DFT results

CdCoO₂ (P4/mmm, tetragonal) was studied in rev-vdW-DF2, where its magnetization M equals 0.42 Bohr magnetons per atom.
Within PBE+D3(BJ), CuIn₂AsS₂ (I4̄m2, tetragonal) (in the unit cell of CuIn₂SbS₂) (remark: doubtful: differences from other cells or methods may come from unequal k-meshes, smearings or other settings; without LO-TO splitting) is found to have a highest optical phonon frequency at Γ of 273 cm^-1.
1T-LiTiS2 (P-3m1) was studied in LDA (remark: doubtful: it includes the strain energy of another functional's geometry), where its formation energy equals -1.72 eV per atom.
Within PET-OMAD-S (machine-learned potential), WMoO₆ (Fm3̄m, cubic) is found to have a polycrystalline shear modulus in the Voigt-Reuss-Hill approximation of 118.9 GPa, an E_Hill of 303.0 GPa, an elastic stiffness coefficient c11 of 580.5 GPa, an elastic stiffness coefficient c12 of 44.99 GPa, an elastic stiffness coefficient c44 of 64.16 GPa and a polycrystalline Poisson's ratio ν (Hill average) of 0.274.
Within r²SCAN+D4, L10 AuCu (P4/mmm) (+2% biaxial strain in the (001) plane, other dimensions held) is found to have an average DOS within approximately ±0.2 eV of the Fermi level of 0.299 states/eV per atom and an average electron speed at the Fermi level of 12.03 10⁵ m/s.
Within PBE, TiW₂NbSi₄ (Pmm2, orthorhombic) is found to have a maximum first-shell Si–neighbour separation r_max of 3.044 angstrom.
AgCNS (P6₃mc, hexagonal) was studied in PBE (remark: without LO-TO splitting), where its highest optical phonon frequency at Γ equals 2165 cm^-1. In experiments on AgCNS (C2/c), the highest zone-centre phonon is 2150 cm⁻¹ (powder, Raman).
FeCo₃ (P4/mmm, tetragonal) was studied in LDA (remark: doubtful: it includes the strain energy of another functional's geometry), where its energy difference ΔE with respect to the Pmm2 phase equals -3.86 meV per atom.
Within rev-vdW-DF2, Ga₃AlB₂N₆ (Amm2, orthorhombic) (remark: doubtful) is found to have a directionally averaged hole effective mass (harmonic mean) of 0.499 m₀.
Within PBEsol, rutile GeO₂ (P4₂/mnm, tetragonal) (+1.5% [001] uniaxial strain, lateral dimensions fixed) (remark: doubtful) is found to have a direction-averaged optical dielectric constant of 4.541 and an isotropically averaged refractive index n(λ → ∞) of 2.131. Experiment gives unstrained GeO2 (P42/mnm) an electronic permittivity of 4.1 (in the basal plane). Experiment gives unstrained GeO2 (tetragonal, rutile, P42/mnm) a refractive index of 2.05.
2H-SnS₂ (+1.6% biaxial strain in (0001), no Poisson relaxation) was studied in LDA, where its calculated electronic band gap equals 0.94 eV. Experiment gives unstrained SnS2 (hexagonal, P-3m1) a band gap of 2.22 eV (300 K).
Within HSE06@PBE, Zn2SeTe (P3m1) (+3% biaxial strain in the (0001) plane, other dimensions held) is found to have a calculated electronic band gap of 1.27 eV. As measured, unstrained ZnSe0.5Te0.5 (alloy, F-43m) has a band gap of 2.3 eV.
YSc₂N₃ (P3̄m1, trigonal) was studied in SevenNet-l3i5 (machine-learned potential) (remark: without LO-TO splitting), where its highest optical phonon frequency at Γ equals 632 cm^-1.
Within PBE, a sheet of InS (+3% biaxial strain in its plane) is found to have an E_strain of 12.40 meV per atom and an avg. in-plane σ2D (tension > 0) of 1.974 N/m.
ZrPd4AuZn2 (R-3m) (at 5 GPa) was studied in PBE, where its calculated electronic band gap equals 0.00 eV.
Within PBE, InGaS₃ (R3c, rhombohedral) (remark: without LO-TO splitting) is found to have a highest optical phonon frequency at Γ of 331 cm^-1.
RbN₂ (I4/mmm, tetragonal) was studied in PBEsol, where its theoretical density equals 3.006 g/cm3, its avg. NN distance rNN equals 1.726 angstrom, its unit-cell edge length a equals 4.283 angstrom, its c-axis length equals 6.836 angstrom and its mean distance between the rubidium site and the 10 closest atoms equals 3.034 angstrom.
Mn₂SiTeO₇ (Cm, monoclinic) was studied in SCAN, where its largest local magnetic moment (spin contribution) equals 3.739 μ_B.
rock-salt ScS was studied in WC (remark: without LO-TO splitting), where its highest optical phonon frequency at Γ equals 321 cm^-1.
Within PBEsol, epsilon-Cu₃Sn (Pmmn, orthorhombic) is found to have a unit-cell edge length a of 4.264 angstrom, a cell length b of 5.443 angstrom, a c-axis length of 4.776 angstrom, a theoretical density of 9.269 g/cm3, an avg. NN distance rNN of 2.598 angstrom and a shortest Sn–X distance (X in the first shell) of 2.694 angstrom. As measured, it has a = 4.32, b = 5.49, c = 4.74 Å (diffraction, on the paper's own axes) and a density of 8.9 g/cm³ (orthorhombic Cu3Ti type).
Within PBEsol, Pt2InP (Pmn21) (+2% uniaxial strain along [001]) is found to have a unit-cell edge length a of 3.437 angstrom, a cell length b of 6.458 angstrom, a c-axis length of 6.082 angstrom, a theoretical density of 13.19 g/cm3, an avg. NN distance rNN of 2.470 angstrom and a shortest P–X distance (X in the first shell) of 2.372 angstrom.
ScInN₂ (R3̄m, rhombohedral) (+4.5% strain applied along the [11̄00] axis) was studied in PBEsol (remark: doubtful: it includes the strain energy of another functional's geometry), where its E_strain equals 31.53 meV per atom.
pyrite-type HAlO₂ was studied in HSE06@PBE, where its calculated Eg (direct) equals 7.330 eV.
Within PBEsol, Al3P2As (Imm2) (+2% uniaxial strain along [001]) is found to have a maximum first-shell As–neighbour separation r_max of 2.460 angstrom and an average transverse strain of -0.659 %.
Within PBEsol, cubic perovskite PbSnO₃ is found to have a volume per atom of 14.2 A^3/atom. Experimentally, PbSnO3 (Fd-3m) has a volume of 15.39 Å³/atom (diffraction).
WSiC₂ (P3m1, trigonal) (ε_biax = +0.75% in the (0001) plane) was studied in PBE, where its average DOS within approximately ±0.2 eV of the Fermi level equals 0.258 states/eV per atom, its average electron speed at the Fermi level equals 4.705 10⁵ m/s, its E_strain equals 1.874 meV per atom and its average in-plane stress (σxx + σyy)/2 (tensile > 0) equals 3.451 GPa.
Within PET-MAD-S 1.6 (machine-learned potential), Ta5HfC3Si3 (Cm) (-1% biaxial strain in the (001) plane) is found to have a volume per atom of 13.9 A^3/atom.
Co3ZnC (Pm-3m) was studied in PBE, where its bulk modulus equals 221 GPa.
Within PBE+D3(BJ), Ga₂GeSiO₇ (Cm, monoclinic) is found to have a calculated electronic band gap of 2.33 eV.
Within HSE06@PBE, Ba₂BiTaO₆ (C2/m, monoclinic) (ε_biax = -0.5% in the (100) plane) (remark: doubtful: the step to a band edge, which was taken from another method's bands, may not hold here) is found to have a calculated electronic band gap of 3.59 eV. As measured, Ba2BiTaO6 (R-3) has a band gap of 3.2 eV (film, 40 nm, optical absorption).
Within LDA, CuAu-ordered AlGaAs₂ (+0.5% strain applied along the [100] axis) is found to have a volume per atom of 22.2 A^3/atom.
Within PBE, Fe2P-type BaI₂ is found to have a polycrystalline shear modulus in the Voigt-Reuss-Hill approximation of 7.99 GPa, an E_Hill of 21.40 GPa, an elastic stiffness coefficient c11 of 33.06 GPa, an elastic stiffness coefficient c12 of 21.56 GPa and an elastic stiffness coefficient c13 of 15.89 GPa.